Simulation summary

Crystal  Symmetry  System  Functional  Remark  Result  observed
BaNiP<sub>2</sub>V  No. 119  +2% equibiaxial strain in (001), other strain components zero  PBEsol  -  strain energy E<sub>s</sub> 9.033 meV/atom; mean in-plane stress σ<sub>∥</sub> (positive = tensile) 3.848 GPa  -
Co<sub>6</sub>FeMn  No. 47  -  r2SCAN  -  net magnetization 2.16 μB/atom  -
Fe<sub>2</sub>Mo<sub>3</sub>  No. 123  -  r2SCAN  -  net magnetization 0.89 μB/atom  -
C24H20ClNO2Se2  P-1  -  HSE06+D3(BJ)  doubtful  hole conductivity effective mass (directional harmonic mean) 7.370 m0  -
BrLiO<sub>2</sub>  No. 138  -  r2SCAN+D3(BJ)  doubtful  hole conductivity effective mass (directional harmonic mean) 2.173 m0  -
CuGd<sub>2</sub>Zn<sub>2</sub>  No. 12  -  PET-OMat-S (machine-learned potential)  -  wavenumber of the lowest-lying optical phonon at the Brillouin zone centre (negative if imaginary) 45.68 cm^-1  -
Hf3VC3N  R3m  -  r2SCAN  -  density ρ 11.59 g cm⁻³; mean NN distance 2.217 Å; a 3.203 Å; cell length c 30.79 Å; mean distance between the hafnium site and the 6 closest atoms 2.278 Å  -
CrRu<sub>2</sub>  No. 12  -1.2% (001) biaxial strain  rev-vdW-DF2  -  calculated band gap 0.00 eV  -
Ba<sub>2</sub>Ir<sub>3</sub>Pt  No. 166  -  r2SCAN  -  volume per atom 20.5 Å³ per atom  -
Fe<sub>5</sub>Ni<sub>6</sub>Pt  No. 71  -  TM  -  net magnetization 1.51 μB/atom  -
Ag<sub>4</sub>La<sub>5</sub>Zn  No. 123  -  PBEsol  -  volume per atom 26.1 Å³ per atom  -
orthorhombic CuO<sub>2</sub>Sr  -  -1.2% [001] uniaxial strain  HSE06  -  calculated band gap 0.00 eV  CuO2Sr (Cmcm): optical gap 1.42 eV (roughly, for light polarised along the Cu–O chains, at 300 K, by optical absorption and photoreflectance, on a single crystal)
CsNaO<sub>4</sub>Os  No. 82  -1% [001] uniaxial strain  HSE06  -  a 6.460 Å; cell length c 8.035 Å; density ρ 4.062 g cm⁻³; mean NN distance 2.063 Å; minimum first-shell distance around O 1.779 Å; d<sub>max</sub> from O to its first coordination shell 1.779 Å  -
LiNbPt<sub>2</sub>  No. 123  -1% (001) biaxial strain  r2SCAN  -  D(E) averaged from about 0.2 eV below to about 0.2 eV above E<sub>F</sub> 0.587 states/eV per atom; mean in-plane stress σ<sub>∥</sub> (positive = tensile) -2.463 GPa  -
Co<sub>3</sub>Mn<sub>5</sub>NiPt  No. 99  -  PBEsol  doubtful  ΔE<sub>f</sub> -0.01 eV atom⁻¹  -
AsHg<sub>3</sub>I<sub>3</sub>  No. 6  -  PBEsol  doubtful: two programs disagree under PBEsol  calculated band gap 0.19 eV  -
ordered PtCdSe<sub>0.5</sub>Te<sub>1.5</sub>  No. 139  -  r2SCAN  -  ΔE<sub>f</sub> -0.16 eV atom⁻¹  -
IrLiSnZr  No. 215  -  HSE06  -  calculated band gap 0.00 eV  -
F<sub>5</sub>Rb  No. 141  -  HLE17  -  effective mass of electrons 0.56 m0  -
PtAu4Cu3  Pmmm  -  PET-OMat-S (machine-learned potential)  -  volume per atom 15.5 Å³ per atom  -
Ga<sub>2</sub>HfPd<sub>9</sub>  No. 123  -  HSE06  -  calculated band gap 0.00 eV  -
PbSe2  Fm-3m  -  WC  -  calculated band gap 0.00 eV  -
AlGa3Se4Te2  Cm  -  PET-OMAD-S+D3(BJ) (machine-learned potential)  -  volume per atom 25.1 Å³ per atom  -
InTe<sub>2</sub>  No. 164  -1% (10-10) biaxial strain  MACE-MPA-0 (machine-learned potential)  doubtful: this method may have relaxed the cell to another structure than the given one  strain energy E<sub>s</sub> -8.054 meV/atom; mean in-plane stress σ<sub>∥</sub> (positive = tensile) -0.345 GPa  -
2H-NbSe2  P63/mmc  +1.5% uniaxial strain along [1-100]  HISS  -  calculated band gap 0.00 eV  unstrained NbSe2 (2H, P63/mmc): band gap 0 eV (a metal, no gap)
Ca<sub>3</sub>HfMn<sub>2</sub>O<sub>9</sub>  No. 164  using the Sr<sub>3</sub>HfMn<sub>2</sub>O<sub>9</sub> cell parameters  HSE06  -  calculated direct gap E<sub>g</sub>,dir 3.340 eV; max. atomic spin moment m<sub>s</sub> 2.887 Bohr magnetons  -
CdSnZn2Te4  I-4  -  GLLB-SC  -  hole conductivity effective mass (directional harmonic mean) 0.527 m0  -
1T-titanium disulfide  No. 164  +2% [0001] uniaxial strain  r2SCAN+D3(BJ)  -  volume per atom 19.3 Å³ per atom  unstrained TiS2 (P-3m1): volume 18.96 Å³/atom (diffraction)
BrCN  No. 107  -  r2SCAN+D3(BJ)  doubtful  a 5.232 Å  -
MoSeTe  No. 1  -  rev-vdW-DF2  -  volume per atom 23.7 Å³ per atom  -
MgCu5S5Se  P3m1  +1.5% biaxial strain in the (0001) plane, other dimensions held  PBEsol  -  D(E) averaged from about 0.4 eV below to about 0.4 eV above E<sub>F</sub> 0.682 states/eV per atom; strain energy E<sub>s</sub> 4.458 meV/atom; mean in-plane stress σ<sub>∥</sub> (positive = tensile) 2.679 GPa  -
Fe<sub>2</sub>InZr<sub>2</sub>  No. 127  -  r2SCAN  doubtful  ΔE<sub>f</sub> -0.19 eV atom⁻¹  -